Computed values

Crystal & Space group & Case & measured & Functional & Remark & Result \\
\hline
trigonal HfSn₃SSe₇ & P3m1, No. 156 & - & - & r²SCAN+D3(BJ) & without LO-TO splitting & highest optical phonon frequency at Γ 319 cm^-1 \\
InGa2Al2As5 & Imm2 & - & - & r2SCAN meta-GGA & - & incompressibility 71 GPa \\
rhombohedral ordered PbCdS₀.₅Se₁.₅ & R3m, No. 160 & - & - & SevenNet-l3i5 (machine-learned potential) & - & c44 23.62 GPa; Poisson's ratio from the Hill-averaged bulk and shear moduli 0.340; longitudinal wave speed cL in a polycrystal 3.212 km s⁻¹; isotropic aggregate VS 1.583 km s⁻¹; ΘD (elastic) 178.7 K \\
orthorhombic TaPt₂ & Cmcm, No. 63 & [001]–[100] shear strain: +1.5% & - & DFT (PBEsol) & without LO-TO splitting & highest optical phonon frequency at Γ 180 cm^-1 \\
tetragonal ordered Sn₀.₇₅Ge₀.₂₅O₂ & P4̄m2, No. 115 & biaxially strained by +2% in the (110) plane, cell otherwise fixed & - & r2SCAN meta-GGA & - & mean distance to the closest neighbouring atom 2.004 Å; minimum distance from Sn to its nearest neighbors 2.059 Å; longest Sn–neighbour distance in the first coordination sphere 2.120 Å \\
NbCd3 & Pm-3m & - & volume 18.72 Å³/atom (diffraction) & DFT-LDA & - & V/N 18.2 A^3/atom \\
Ge5SnS4Se2 & P-3m1 & - & - & DFT (PBEsol) & - & formation energy from the elements -0.29 eV/atom \\
trigonal TiIrAl₃ & P3m1, No. 156 & - & - & r²SCAN-L & - & V/N 16.9 A^3/atom \\
orthorhombic ZrRh & Pnma, No. 62 & - & - & r2SCAN meta-GGA & - & electron-phonon mass enhancement parameter λ 0.260; mean free path le of conduction electrons at 300 K 7.872 nm \\
triclinic BaB₂SiS₆ & P1, No. 1 & - & - & r2SCAN meta-GGA & - & V/N 19.4 A^3/atom \\
hexagonal SrCuGe & P6₃/mmc, No. 194 & biaxially strained by +1.6% in the (112̄0) plane, cell otherwise fixed & - & r2SCAN meta-GGA & - & lowest q = 0 optical phonon frequency ν_opt (minus sign if imaginary) 64.25 cm^-1 \\
orthorhombic Ge₈SiC & Imm2, No. 44 & (001) biaxial strain, ε = -2.4% & - & DFT (PBEsol) & - & lowest q = 0 optical phonon frequency ν_opt (minus sign if imaginary) 55.58 cm^-1 \\
cubic Y₂CuAu & Fm3̄m, No. 225 & - & - & PET-OMAD-S (machine-learned potential) & - & V/N 21.3 A^3/atom \\
hexagonal titanium(II) telluride & P6̄m2, No. 187 & - & - & revTPSS & - & calculated E_gap 0.00 eV \\
orthorhombic Cu₉Sn₂Rh & Immm, No. 71 & - & - & r2SCAN meta-GGA & - & V/N 13.4 A^3/atom \\
orthorhombic Mn₂FeCo & Pmm2, No. 25 & pressurized to 4 GPa & - & r²SCAN+rVV10 & - & V/N 9.9 A^3/atom \\